First-principles data

Q: What does HSE06 give for Mn<sub>2</sub>Co<sub>3</sub>Sn intermetallic in P-3m1, No. 164?
A: The theoretical band-gap energy is 0.00 eV.

Q: What does TM give for V<sub>5</sub>Au<sub>7</sub> intermetallic in C2/m, No. 12 (remark: doubtful)?
A: The theoretical band-gap energy is 0.00 eV.

Task: estimate the HSE06+D3(BJ) result for C4H8N10O8 in P-1.
Answer: theoretical band-gap energy 3.85 eV

Q: What does PBEsol give for CsScSSe in R3m?
A: The theoretical band-gap energy is 1.20 eV.

Q: What does PBEsol give for the titanium chromium nitride Ti<sub>3</sub>CrN<sub>2</sub> in Imma, No. 74?
A: The theoretical band-gap energy is 0.00 eV.

Task: estimate the HSE06 result for YCoZn<sub>4</sub> intermetallic in F-43m, No. 216 (at p = 7.5 GPa) (remark: doubtful: the gap is so narrow that the bands may be crossed or inverted).
Answer: theoretical band-gap energy 0.05 eV

Q: What does r2SCAN give for Ta4N5 in I4/m (-4.5% uniaxial strain along [100])?
A: The theoretical band-gap energy is 0.00 eV.

Task: estimate the HSEsol result for the hafnium zirconium titanium nitride HfZr<sub>2</sub>TiN<sub>4</sub> in Fmmm, No. 69.
Answer: theoretical band-gap energy 0.00 eV

Task: estimate the HSE06+D3 result for the hafnium zirconium titanium selenide HfZrTiSe<sub>6</sub> in Cm, No. 8 (+1% strain applied along the [100] axis).
Answer: theoretical band-gap energy 0.73 eV

Q: What does SG4 give for MoIr2Co in Cmcm (-0.75% biaxial strain in the (001) plane)?
A: The theoretical band-gap energy is 0.00 eV.

Q: What does r2SCAN give for LaCoAlGa in Cmc21?
A: The theoretical band-gap energy is 0.00 eV.

Q: What does HSE06+D3 give for the ruthenium oxide RuO<sub>4</sub> in C2/c, No. 15 ((001) in-plane biaxial strain of +2%, no out-of-plane cell relaxation)?
A: The theoretical band-gap energy is 3.94 eV.

Task: estimate the r²SCAN+rVV10 result for YTa7O19 in P-6c2.
Answer: theoretical band-gap energy 3.80 eV

Q: What does r²SCAN+rVV10 give for the zinc chromium selenide Zn<sub>2</sub>CrSe<sub>4</sub> in P-42m, No. 111 (remark: doubtful: so small a gap may close between the k-points)?
A: The theoretical band-gap energy is 0.08 eV.

Q: What does revPBE0 give for C<sub>3</sub>H<sub>3</sub>N<sub>7</sub>S<sub>3</sub> in P-1, No. 2?
A: The theoretical band-gap energy is 2.45 eV.

Q: What does PBEsol+SOC give for UCo<sub>4</sub>Sn intermetallic in F-43m, No. 216?
A: The theoretical band-gap energy is 0.00 eV.

Task: estimate the r²SCAN+rVV10 result for MoS<sub>4</sub>Se<sub>2</sub>Sn<sub>2</sub> in C2/m, No. 12 (under biaxial strain of -2% in the (001) plane).
Answer: theoretical band-gap energy 0.00 eV

Task: estimate the PBEsol result for the lanthanum tantalum platinum silicide La<sub>2</sub>TaPt<sub>4</sub>Si<sub>3</sub> in P-4m2, No. 115 (using the Ca<sub>2</sub>TaPt<sub>4</sub>Si<sub>3</sub> cell parameters).
Answer: theoretical band-gap energy 0.00 eV

Task: estimate the r2SCAN result for monoclinic BaBiO<sub>3</sub> in C2/m, No. 12 (+1.8% [010]/[100] shear strain).
Answer: theoretical band-gap energy 0.27 eV

Task: estimate the PBEsol result for the uranium nickel carbide UNiC<sub>2</sub> in P4/nmm, No. 129.
Answer: theoretical band-gap energy 0.00 eV

Q: What does r2SCAN give for Mo<sub>2</sub>PtSe<sub>2</sub>Te<sub>4</sub> in P-6m2, No. 187 ((0001) in-plane biaxial strain of +2%, no out-of-plane cell relaxation)?
A: The theoretical band-gap energy is 0.00 eV.

In the lab, O4ScV (I41/amd) shows an optical gap of 3.49 eV (77 K, lowest band of the luminescence excitation spectrum).
Q: What does PBEsol give for scheelite-type O<sub>4</sub>ScV?
A: The theoretical band-gap energy is 2.38 eV.

Task: estimate the AM05 result for CoCu<sub>3</sub>Al intermetallic in I4mm, No. 107.
Answer: theoretical band-gap energy 0.00 eV

Q: What does PBEsol give for Bi3NbO7 in C2221 (+2.4% biaxial strain in the (010) plane)?
A: The theoretical band-gap energy is 1.94 eV.

Q: What does PBEsol+D3(BJ) give for CdO<sub>8</sub>S<sub>2</sub>Sr in R-3, No. 148?
A: The theoretical band-gap energy is 4.43 eV.

Q: What does GW (G0W0 from r²SCAN) give for the cesium lead iodide CsPbI<sub>3</sub> in Cmcm, No. 63?
A: The theoretical band-gap energy is 3.70 eV.

Task: estimate the TASK result for rocksaline MgN<sub>2</sub>W.
Answer: theoretical band-gap energy 1.26 eV

Q: What does N12-SX give for the tin telluride Sn<sub>3</sub>Te<sub>4</sub> in P2<sub>1</sub>/c, No. 14?
A: The theoretical band-gap energy is 0.00 eV.

Task: estimate the TASK result for CaSe<sub>2</sub>Te<sub>4</sub>Zn<sub>5</sub> in P3m1, No. 156.
Answer: theoretical band-gap energy 2.02 eV

Task: estimate the rVV10 result for the nickel selenide Ni<sub>2</sub>Se<sub>3</sub> in R-3m, No. 166 (using the Pd<sub>2</sub>Se<sub>3</sub> cell parameters).
Answer: theoretical band-gap energy 0.00 eV

Task: estimate the r2SCAN result for the lanthanum yttrium copper oxide La<sub>2</sub>YCu<sub>3</sub>O<sub>6</sub> in C2/m, No. 12 (under biaxial strain of -1.5% in the (001) plane).
Answer: theoretical band-gap energy 2.83 eV

Task: estimate the r2SCAN result for As<sub>4</sub>LaSc<sub>3</sub>Se<sub>4</sub> in Pm, No. 6.
Answer: theoretical band-gap energy 0.20 eV